formula & space group & case & method & remark & calculated E_gap [eV] & experiment \\
\hline
HfSnO₄ & #65 & - & PBE0@PBE & - & 4.92 & - \\
Ga2AlN3 & R3 & - & hybrid DFT (HSE06) & - & 3.93 & Ga2AlN3 (alloy, P63mc): band gap 4.09 eV (film, photoluminescence peak) \\
Cu₄SiCO₆ & #5 & under 8 GPa pressure & HSE03 & - & 2.74 & - \\
HoAuSn & #216 & (001) in-plane biaxial strain of +1% & DFT (PBEsol) & - & 0.00 & - \\
Ba₂ZrMoO₆ & #225 & uniaxially strained by -3.6% along [111] & PW91 & - & 0.00 & - \\
SnGeSb₄Se₈ & - & 2D sheet & r2SCAN+rVV10 & - & 0.23 & - \\
CdSiAsCl & #156 & - & LAK & doubtful: so small a gap may close between the k-points & 0.04 & - \\
ilmenite-type MnGeO₃ & #148 & - & hybrid DFT (HSE06) & - & 3.54 & - \\
Ga3AlP4 & Cm & - & HSE06@PBE & - & 2.20 & - \\
CdSn₂ZnO₄ & #44 & under 1.5 GPa pressure & DFT (LDA) & - & 0.59 & - \\
Mn₂FeCo & #25 & - & DFT (PBEsol) & doubtful & 0.00 & - \\
VInAs & #5 & - & LDA (VWN) & - & 0.00 & - \\
CsCoCl₃ & #166 & - & WC & not the ground state & 0.00 & - \\
ordered Hf₀.₆Zr₀.₄S₂ & - & 2D sheet & DFT (PBEsol) & - & 1.03 & - \\
Ti₂NbTa₂C₅ & #12 & (100) in-plane biaxial strain of +1.5% & DFT (PBE) & - & 0.00 & - \\
YScAlN₃ & #156 & - & rSCAN & - & 0.76 & - \\